[HSE06] Ba2Ga3Al4Ge [P-4m2], neutral Ga-on-Al antisite (site 3 of 3), 40 atoms per supercell, pure elements as reference (remark: doubtful: it includes the strain energy of another functional's geometry): formation energy = -0.1 eV
[r2SCAN] Ga2PAs [P21/m]: formation energy = -0.3 eV per atom
[HSE06] Pd2B [Pnnm], substitutional C impurity at the B site, site fraction 1/8: density of states within about 0.4 eV of the Fermi level = 0.211 states/eV per atom
[r2SCAN] HfGe2 [P3212], substitutional Sc impurity at the Hf site, site fraction 1/9: lattice constant a = 5.108 Å, lattice constant c = 7.029 Å, mean distance from the doped site to its 10 nearest neighbours = 2.895 Å, change in volume per atom = 0.428 %
[HLE17] ordered AlP0.6As0.4(100) surface [C2], 4.4 Å thick film: work function = 5.7 eV
[LDA] SnGe4 [Cm], neutral Ge vacancy (site 3 of 8), 30-atom cell, Ge-rich (remark: doubtful: a label or description may not fit the structure that was computed): formation energy = 1.9 eV
[r²SCAN+SOC] RuRh2Pd(110) surface [P4/mmm], 3.8 Å thick film: surface energy = 2.5 J/m²
[HSE06] CdZn3Se4 [P-4m2], Sb substituting for Zn (site 1 of 2), 8.33% Sb: theoretical widest gap near the Fermi level = 0.811 eV, theoretical gap between filled and empty levels = 0.000 eV; vs observed: CdZn3Se4 (alloy, F-43m): band gap = 2.46 eV (film, 15 K, photoluminescence)
[HSE06] Ru6CoCuAl8 [P4/mmm]: density of states within about 0.4 eV of the Fermi level = 0.326 states/eV per atom
[HSE06] PtPd3(100) surface [I4/mmm], 3.9 Å thick film: theoretical band gap = 0.0 eV
[rev-vdW-DF2] ordered CaTlSBr0.25Cl0.75 [R3m]: hole mass (harmonic mean over directions) = 0.640 m_e, energy of mixing from CaTlSCl and CaTlSBr in the R3m structure = 0.593 meV/atom
[rVV10] Sc2TeSe [P-6m2]: density of states within about 0.4 eV of the Fermi level = 0.790 states/eV per atom
[HISS] ordered PdGe0.5Si0.5 [P4mm]: theoretical band gap = 0.0 eV
[r²SCAN+rVV10] ordered Sn0.5Ge0.5SSe [P21/m], 2D slab, 3-layer-thick film (remark: doubtful): electron effective mass = 0.31 electron masses
[LDA+U] BaMnPtO6(11-20) surface [P312], 5.1 Å thick film: magnetic moment = 0.2 μB per atom
[HSE06] YInO3 [P63cm], Nb substituting for In, 1 in 6: lattice constant a = 6.286 Å, lattice constant c = 12.24 Å, mean distance from the doped site to its 5 nearest neighbours = 1.953 Å, change in volume per atom = -0.430 %
[LDA] LaCoBN [P4/nmm]: density of states within about 0.2 eV of the Fermi level = 0.280 states/eV per atom
[HSE06] InI2(001) surface [Pnna], 16.6 Å thick film: surface energy = 0.0 J/m²
[WC] Pb2CdSe2Te(10-10) surface [P-3m1], 11.1 Å thick film: electron affinity = 4.2 eV
[HSE06] ordered In0.5Ga0.5P [Cmmm]: elastic Debye temperature = 323.5 K
[r2SCAN] La4Cu3S4O4 [Fmm2], neutral Cu vacancy defect (site 1 of 2), 30 atoms per supercell: mean outward shift of the defect site's first shell of neighbours = 0.024 Å, largest shift of a host atom = 0.118 Å
[HSE06] BaIn4Sb2(010) surface [C2/m], 12.7 Å thick film (remark: doubtful: it includes the strain energy of another functional's geometry): surface energy = 0.4 J/m²
[B3PW91] ZnTiSiO5 [Cc], substitutional Bi impurity at the Si site, site fraction 1/4: theoretical widest gap near the Fermi level = 1.918 eV, theoretical gap between filled and empty levels = 1.694 eV, net spin moment of the cell = 1 μB, largest spin moment on one atom = 0.197 μB
[PET-OMat-S (machine-learned potential)] RuCo4Al5 [P4/mmm], (101) surface, 11.2 Å film: surface energy = 2.6 J/m²
[r2SCAN] MgY2HfO6(010) surface [P21/c], 8.5 Å thick film: surface energy = 1.5 J/m²
[optB88-vdW] Cd2MgZn5Te8 [Cm] (remark: doubtful: it includes the strain energy of another functional's geometry): formation energy = -0.4 eV per atom
[r2SCAN] MnRhP [P31m]: density of states within about 0.4 eV of the Fermi level = 0.432 states/eV per atom, spin polarisation near the Fermi level = -34.74 %, largest spin moment on one atom = 3.636 μB
[PET-OMat-S (machine-learned potential)] AgInTe2 [Pna21], substitutional Zn impurity at the In site, site fraction 1/8: substitution energy = 0.2 eV
[HSEsol] YGaN2(11-20) surface [P3m1], 5.3 Å thick film: theoretical band gap = 2.0 eV
[r2SCAN] Ba8AuN2 [C2/m], Sr substituting for Ba (6-fold site), 12.5% Sr: lattice constant a = 16.66 Å, lattice constant b = 9.507 Å, lattice constant c = 7.403 Å, mean distance from the doped site to its nearest neighbour = 2.378 Å, change in volume per atom = -3.241 %
[r²SCAN+SOC] GeSi5C5Sn [Pm], substitutional Bi impurity at the Sn site, site fraction 1/4: density of states within about 0.4 eV of the Fermi level = 0.103 states/eV per atom
[r2SCAN] CdAl4SbAsP2Se [Pm]: formation energy = -0.6 eV per atom